First-principles data

RPA@r2SCAN gives LiCoN [Pmn21] (remark: doubtful: it includes the strain energy of another functional's geometry) a ΔE_f of -0.17 eV atom⁻¹. MS0 gives Ti2Mo [C2/m, #12] (remark: doubtful: it includes the strain energy of another functional's geometry) a ΔE_f of -0.09 eV atom⁻¹. PBEsol predicts that NpRh2Ge2 [I4/mmm, #139] has a ΔE_f of -0.48 eV atom⁻¹. PBEsol predicts that KBaBi [P-62m, #189] has a ΔE_f of -0.70 eV atom⁻¹. LDA gives Sc2SeTe2 [R-3m, #166] a ΔE_f of -1.36 eV atom⁻¹. r2SCAN+rVV10 predicts that Hf3PdNi2 [P4/mmm] has a ΔE_f of -0.46 eV atom⁻¹. LAK predicts that Ru2NiGeSi2 [P4/mmm, #123] (remark: doubtful: it includes the strain energy of another functional's geometry) has a ΔE_f of -0.29 eV atom⁻¹. PBEsol predicts that SrPtZnAs2 [I-4m2, #119] has a ΔE_f of -0.61 eV atom⁻¹. PBEsol predicts that Ta2TiSiC4 [P3m1] has a ΔE_f of -0.03 eV atom⁻¹. HSE06 predicts that LiZrCu4 [F-43m, #216] (remark: doubtful: it includes the strain energy of another functional's geometry) has a ΔE_f of -0.05 eV atom⁻¹. BLYP gives NaBiSn2O6 [Cmm2, #35] (remark: doubtful: it includes the strain energy of another functional's geometry) a ΔE_f of -1.27 eV atom⁻¹. LDA gives Ba2SrSn3O9 [Cmmm, #65] (remark: doubtful: it includes the strain energy of another functional's geometry) a ΔE_f of -2.57 eV atom⁻¹. r²SCAN predicts that VIr3 [I4/mmm, #139] has a ΔE_f of -0.44 eV atom⁻¹. TPSS gives TlNiScF6 [P312, #149] (remark: doubtful: it includes the strain energy of another functional's geometry) a ΔE_f of -2.73 eV atom⁻¹. PET-OMAD-S (machine-learned potential) gives Zr8W [I4/mmm, #139] a ΔE_f of 0.08 eV atom⁻¹. Measurements on Cu2ZnSnS4 (I-4) find a formation enthalpy of -467.6 kJ/mol. LAK predicts that Cu2ZnSnS4 [Ama2, #40] (remark: doubtful: it includes the strain energy of another functional's geometry) has a ΔE_f of -0.57 eV atom⁻¹. SevenNet-0 (machine-learned potential) gives CaCuAuSn2 [P1, #1] a ΔE_f of -0.42 eV atom⁻¹. rMS-RPBEl predicts that Rh3Cu5 [I-4m2] (remark: doubtful: it includes the strain energy of another functional's geometry) has a ΔE_f of 0.07 eV atom⁻¹. RPA@r2SCAN gives PtAgF6 [R-3, #148] (starting from the P-1 structure) a ΔE_f of -1.20 eV atom⁻¹. r²SCAN predicts that Hf2ZrNi4Si4 [Immm, #71] has a ΔE_f of -0.90 eV atom⁻¹. LDA predicts that NbCoNO [P4/nmm] has a ΔE_f of -1.17 eV atom⁻¹. rev-vdW-DF2 gives WNbTe4 [Cmm2, #35] a ΔE_f of -0.23 eV atom⁻¹. HSE06 predicts that Ag2CdGeTe3S [Cm, #8] (Cm ordering, 50% unlike pairs) has a ΔE_f of -0.29 eV atom⁻¹. r2SCAN+D3(BJ) gives Ba2TeSeS2 [Pm] a ΔE_f of -1.59 eV atom⁻¹.